| Formula | Symmetry | System | Functional | Result | experiment |
|---|---|---|---|---|---|
| orthorhombic WTiO<sub>4</sub> | Pmmm, No. 47 | - | r²SCAN | heat of formation -2.62 eV/atom | - |
| trigonal CaZn<sub>2</sub>Sb<sub>2</sub> | P-3m1, No. 164 | - | GGA-PBE | DOS near E<sub>F</sub> (about ±0.2 eV) 0.039 states/eV per atom | - |
| monoclinic LiNbO<sub>3</sub> | C2/c, No. 15 | - | MACE-MPA-0 (machine-learned potential) | heat of formation -2.61 eV/atom | LiNbO3 (rhombohedral, R3c): formation enthalpy = -1342 kJ/mol (powder, 298 K, oxide melt solution calorimetry with thermochemical cycle) |
| ReSTe | - | nanosheet | RPBE | DOS near E<sub>F</sub> (about ±0.2 eV) 0.928 states/eV per atom | - |